Crystal & Symmetry & experiment & Theory & Volume [Å³ per atom] \\
\hline
CrS & C2/c & CrS (P63/mmc): volume 14.81 Å³/atom (diffraction) & r²SCAN & 16.7 \\
B1 silver(I) chloride & - & volume 21.33 Å³/atom (diffraction) & revPBE & 23.4 \\
rock salt chromium mononitride & Fm-3m, no. 225 & volume 8.92 Å³/atom (diffraction) & SCAN & 8.9 \\
lithium perchlorate & Pnma, no. 62 & volume 12.05 Å³/atom (diffraction) & DFT-LDA & 10.9 \\